| formula | space group | system | experimental value | functional | remark | top zone-centre optical mode [cm⁻¹] |
|---|---|---|---|---|---|---|
| B₂NAs | P6̄m2, No. 187 | on the lattice of B2NP | - | rev-vdW-DF2 | doubtful; without LO-TO splitting | 1373 |
| Sr2HfNbO6 | P4/mmm | - | - | SevenNet-l3i5 (machine-learned potential) | without LO-TO splitting | 703 |
| gallium selenide | - | ultrathin sheet, +0.5% uniaxial strain along a shortest lattice vector | - | PET-OMAD-S (machine-learned potential) | without LO-TO splitting | 298 |
| ScGaAl2O6 | R3 | +1.5% biaxial strain in the (0001) plane | - | CHGNet 0.3.0 (machine-learned potential) | without LO-TO splitting | 655 |
| InB7N8 | Cmm2 | - | - | GFN1-xTB (tight binding) | doubtful: it relaxed to a cell whose proportions differ from the given one's by over 8%; without LO-TO splitting | 1427 |
| hexagonal molybdenum phosphide | - | +2.25% shear strain between [1-100] and [11-20] | unstrained MoP (P-6m2): highest zone-centre phonon 409 cm⁻¹ (single crystal, Raman at room temperature) | CHGNet 0.3.0 (machine-learned potential) | without LO-TO splitting | 269 |
| ordered Hf₀.₅Zr₀.₅N | P6̄m2, No. 187 | -2.4% biaxial strain in the (0001) plane | - | PET-MAD-S 1.6 (machine-learned potential) | without LO-TO splitting | 670 |
| Ga₅AlAs₆ (gallium aluminum arsenide) | Cm, No. 8 | - | - | PET-OMat-S (machine-learned potential) | without LO-TO splitting | 350 |
| Cs₂NaInF₆ (cesium sodium indium fluoride) | Fm3̄m, No. 225 | - | - | PBEsol | without LO-TO splitting | 471 |
| zinc-blende aluminum arsenide | - | - | highest zone-centre phonon 363 cm⁻¹ (zinc blende, Raman) | GFN1-xTB (tight binding) | without LO-TO splitting | 338 |
| hafnium diselenide | - | ultrathin sheet | - | r2SCAN | without LO-TO splitting | 230 |
| rutile titanium dioxide | P4₂/mnm, No. 136 | +0.75% biaxial strain in the (001) plane | unstrained TiO2 (rutile, P42/mnm): highest zone-centre phonon 826.6 cm⁻¹ (B2g mode, Raman scattering) | PBE | without LO-TO splitting | 765 |
| ordered Zr₀.₅Ti₀.₅O₂ | P4̄m2, No. 115 | at 10 GPa | Zr0.5Ti0.5O2 (alloy, Pbcn) at ambient pressure: highest zone-centre phonon 799 cm⁻¹ (Raman spectroscopy) | PET-OMat-S (machine-learned potential) | without LO-TO splitting | 690 |
| NaPAsI | P4mm, No. 99 | - | - | PBEsol | without LO-TO splitting | 508 |
| ordered RuGe₀.₂₅Si₀.₇₅ | R3, No. 146 | - | - | PET-OMat-S (machine-learned potential) | without LO-TO splitting | 420 |
| GaAlP2 | P3m1 | - | - | PBE | without LO-TO splitting | 428 |
| Ta₃Si₄C₅Ge₂ | Cm, No. 8 | - | - | PET-OMat-S (machine-learned potential) | without LO-TO splitting | 858 |
| Sc₃BSn | Pm3̄m, No. 221 | - | - | PET-MAD-S 1.6 (machine-learned potential) | without LO-TO splitting | 498 |
| L10 PtZn | P4/mmm | at 6 GPa | - | CHGNet 0.3.0 (machine-learned potential) | doubtful: it relaxed to a cell whose proportions differ from the given one's by over 8%; without LO-TO splitting | 163 |
| magnesium selenate | Cmcm, No. 63 | on the lattice of MgSO4 | - | PBEsol | without LO-TO splitting | 962 |
| Al₃AsSb₂ | P3m1, No. 156 | - | - | PET-OMAD-S (machine-learned potential) | without LO-TO splitting | 346 |
| alpha-titanium nitride bromide | Pmmn, No. 59 | - | - | vdW-DF-C09 | without LO-TO splitting | 657 |
| P-gold(I) bromide | - | +2% uniaxial strain along [100] | - | PBE+D3(BJ) | without LO-TO splitting | 240 |
| ordered MoS₁.₅Te₀.₅ | P3m1, No. 156 | - | - | PET-OMat-S+D3(BJ) (machine-learned potential) | without LO-TO splitting | 448 |
| LaY₃Si₆N₈O₆ | Cm, No. 8 | - | - | MACE-MPA-0 (machine-learned potential) | without LO-TO splitting | 1048 |
| rock-salt ScN | Fm-3m | -2% biaxial strain in the (001) plane | ScN (Fm-3m): highest zone-centre phonon 340.7 cm⁻¹ (film, spectroscopic ellipsometry) | PBEsol | without LO-TO splitting | 369 |
| H₄PF | P6₃mc, No. 186 | - | - | PBE | without LO-TO splitting | 2179 |
| Cu₃TeS₃Cl | R3m, No. 160 | -2.4% biaxial strain in the (10-10) plane, other dimensions held | unstrained Cu3TeS3Cl (R3m): highest zone-centre phonon 359 cm⁻¹ (powder, Raman) | PBE | without LO-TO splitting | 348 |
| AlN | F-43m | at 3 GPa | AlN (F-43m): highest zone-centre phonon 646 cm⁻¹ (film, infrared spectroscopic ellipsometry) | PBE | without LO-TO splitting | 651 |
| bismuth sulfide | R3̄m, No. 166 | - | - | PBE+D3(BJ) | without LO-TO splitting | 264 |
| In4AsN3 | P-43m | +0.75% uniaxial strain along [111] | - | PBE | without LO-TO splitting | 446 |
| Ruddlesden-Popper Ba2ZrO4 | I4/mmm | - | - | PBEsol | without LO-TO splitting | 531 |